DFT results

[hybrid DFT (HSE06)] YCrS3 (Pnma, no. 62): theoretical least direct gap = 1.73 eV
[hybrid DFT (HSE06)] MgSO3·5H2O (Cm, no. 8): theoretical least direct gap = 6.29 eV
[DFT (r2SCAN)] Cu3VO6 (P21/c): theoretical least direct gap = 0.78 eV
[r2SCAN+U+rVV10] TlNiInI6 (P312, no. 149): theoretical least direct gap = 1.67 eV
[r2SCAN+rVV10] Au2HfS3 (C2/m, no. 12): theoretical least direct gap = 0.64 eV
[DFT (r2SCAN)] ScAlTiO5 (Cmc21, no. 36): theoretical least direct gap = 3.59 eV
[hybrid DFT (HSE06)] Zn3Fe2Al4Te12 (I-42m): theoretical least direct gap = 1.33 eV, theoretical band gap with spin-orbit coupling = 1.18 eV
[hybrid DFT (HSE06)] NiTeO4 (P21/c): theoretical least direct gap = 2.83 eV, density = 6.32 g/cm³, energy above competing phases = -58 meV/atom
[DFT (r2SCAN)] sillimanite (Al2SiO5) (Pnma, no. 62): theoretical least direct gap = 6.12 eV; vs measured: band gap 9.1 eV (single crystal, XPS valence edge plus core-level electron energy loss onset)
[r2SCAN+U] MnFe2TcO6 (R3, no. 146): theoretical least direct gap = 1.59 eV
[r2SCANh] Y2O2(O2) (P21/c, no. 14): theoretical least direct gap = 5.52 eV, theoretical band gap with spin-orbit coupling = 5.36 eV, density = 5.53 g/cm³, energy above competing phases = 58 meV/atom
[r2SCAN+rVV10] CoInIrS4 (Cm, no. 8): theoretical least direct gap = 0.27 eV
[hybrid DFT (HSE06)] CaSeO4 (calcium selenate) (P-43m, no. 215): theoretical least direct gap = 6.30 eV, theoretical band gap with spin-orbit coupling = 5.80 eV
[DFT (r2SCAN)] ScIn4N5 (Pnnm): theoretical least direct gap = 0.74 eV
[r2SCAN+rVV10] FeP3N6 (P42/nmc): theoretical least direct gap = 1.03 eV
[DFT (r2SCAN)] BaCr2Te4 (P21/m, no. 11): theoretical least direct gap = 0.65 eV
[DFT (r2SCAN)] CaMnTiN3 (C2/c): theoretical least direct gap = 1.21 eV
[DFT (r2SCAN)] LiPaUO6 (C2/m, no. 12): theoretical least direct gap = 2.13 eV
[hybrid DFT (HSE06)] MgGeP2 (I-42d): theoretical least direct gap = 2.11 eV, density = 2.99 g/cm³, energy above competing phases = 3 meV/atom; vs measured: MgGeP2 (sphalerite, F-43m): band gap 2.0 eV, density 2.92 g/cm³ (298 K, X-ray)
[hybrid DFT (HSE06)] Cu2O(SO4) (copper(II) oxysulfate) (Fddd, no. 70): theoretical least direct gap = 3.75 eV, density = 4.42 g/cm³, energy above competing phases = 41 meV/atom; vs measured: Cu2O(SO4) (dolerophanite, C2/m): density 4.17 g/cm³ (specific gravity)
[DFT (r2SCAN)] ScZr3N5 (Pnma, no. 62): theoretical least direct gap = 0.52 eV
[hybrid DFT (HSE06)] MgB4O7 (Ama2): theoretical least direct gap = 9.15 eV
[r2SCAN+U] MgTi3O4 (P-1, no. 2): theoretical least direct gap = 0.36 eV
[r2SCAN+U] BaCoInO4 (P21/c, no. 14): theoretical least direct gap = 1.68 eV
[hybrid DFT (HSE06)] K2P7I11 (P1, no. 1): theoretical least direct gap = 2.49 eV, theoretical band gap with spin-orbit coupling = 2.30 eV
[HSEsol] BaSb2Te4 (Pnma), no spin: theoretical least direct gap = 0.69 eV, density = 6.21 g/cm³
[DFT (r2SCAN)] La2AlWN5 (P21/m): theoretical least direct gap = 2.33 eV
[DFT (r2SCAN)] Ba2MnAlN3 (P-1, no. 2): theoretical least direct gap = 0.76 eV
[hybrid DFT (HSE06)] CrTeI (P21/m): theoretical least direct gap = 1.66 eV
[r2SCAN+rVV10] CdAlGeAs3 (I-4, no. 82): theoretical least direct gap = 0.81 eV
[hybrid DFT (HSE06)] Li3Ba2EuBi3 (P63/mcm, no. 193): theoretical least direct gap = 0.99 eV
[hybrid DFT (HSE06)] Ca4TiSi4O14·5H2O (P1, no. 1): theoretical least direct gap = 4.12 eV